Simulation summary

When RbNaAl2Te4 (P4/mcc) is calculated with HSEsol, the V/N is 30 Å3/atom.
When Ca2PbGeTe4 (Pm) is calculated with r²SCAN+rVV10, the V/N is 31 Å3/atom.
When BaCu2KSb2 (Pnnm, #58) is calculated with r²SCAN+rVV10, the V/N is 29 Å3/atom.
When BiLa2O12PV2 (C2/c, #15) is calculated with r²SCAN, the V/N is 13 Å3/atom.
We ran r²SCAN+rVV10 on ordered InSb0.125As0.875 (F-43m, #216) and found that its V/N is 29 Å3/atom.
When Br3I2LiO4W2 (P-1, #2) is calculated with r²SCAN+rVV10, the V/N is 23 Å3/atom.
We ran vdW-DF-cx on S8Ta3Ti (P-3m1, #164) and found that its V/N is 19 Å3/atom.
When LiPt2 (R-3m, #166) is calculated with rev-vdW-DF2, the V/N is 14 Å3/atom. As measured, LiPt2 (Fd-3m) has a volume of 18.29 Å³/atom (diffraction).
When rock-salt NdTe is calculated with r²SCAN+rVV10, the V/N is 32 Å3/atom. In experiments on it, the volume is 30.99 Å³/atom (diffraction).
We ran r²SCAN on Li2PtIn (P4/nmm) and found that its V/N is 16 Å3/atom.
When K2O3Sn2 (C2/m, #12) is calculated with r²SCAN+rVV10, the V/N is 20 Å3/atom. When K2O3Sn2 (R-3m) is measured, the volume is 21.28 Å³/atom (diffraction).
We ran HSE06+D3 on AgP2S6Sc (P-31c, #163) and found that its V/N is 20 Å3/atom. Experimentally, AgP2S6Sc (P-31c) has a volume of 21.28 Å³/atom (diffraction).
When C4Ca5Nb2O6Zr3 (R-3m, #166) is calculated with r²SCAN, the V/N is 13 Å3/atom.
When Ag3CuMg4Sb4 (P-43m, #215) is calculated with r²SCANh, the V/N is 22 Å3/atom.
We ran r²SCAN+rVV10 on Sr8BiSb3Se2 (C2) and found that its V/N is 34 Å3/atom.
When NaSb2Th (Pbcm, #57) is calculated with optB86b-vdW, the V/N is 28 Å3/atom.
We ran r²SCAN on orthorhombic GeN2Zn and found that its V/N is 11 Å3/atom. When GeN2Zn (Pna21) is measured, the volume is 11.40 Å³/atom (diffraction).
We ran r²SCAN on Cs7Ag4 (P3) and found that its V/N is 75 Å3/atom.
We ran r²SCAN on In3S4 (P-3m1, #164) and found that its V/N is 26 Å3/atom. Measurements on In3S4 (Fd-3m) find a volume of 22.02 Å³/atom (diffraction).
When Cl8S3SeSn2Zn4 (Pm, #6) is calculated with r²SCAN+rVV10, the V/N is 24 Å3/atom.
When AsDySSb2Se5 (P2_1/m, #11) is calculated with r²SCAN+rVV10, the V/N is 26 Å3/atom.
We ran HSEsol on CdAlGe3Si3AsS (R3m) and found that its V/N is 22 Å3/atom.
When BeF4LiNa (Cmcm, #63) is calculated with r²SCAN, the V/N is 10 Å3/atom.
We ran r²SCAN+rVV10 on Ba3BiN (R-3m, #166) and found that its V/N is 34 Å3/atom.
When simple cubic As is calculated with rev-vdW-DF2, the V/N is 20 Å3/atom. As measured, As (R-3m) has a volume of 21.30 Å³/atom (4 K, diffraction).
We ran r²SCAN on O5P2 (P4_122, #91) and found that its V/N is 12 Å3/atom. In experiments on O5P2 (Pnma), the volume is 11.69 Å³/atom (diffraction).
We ran r²SCAN+rVV10 on AsBeGaTe (P3m1, #156) and found that its V/N is 22 Å3/atom.
We ran r²SCAN+U on GaMo2O6 (Pc, #7) and found that its V/N is 11 Å3/atom.
When LaO4Sm3Te2 (P4mm, #99) is calculated with HSE, the V/N is 21 Å3/atom.
When BO4V (P3, #143) is calculated with r²SCAN+U, the V/N is 18 Å3/atom.
We ran r²SCAN on ThMnSbN (P4/nmm) and found that its V/N is 21 Å3/atom.
We ran r²SCAN on B2 RuTi and found that its V/N is 14 Å3/atom. As measured, it has a volume of 14.47 Å³/atom (diffraction).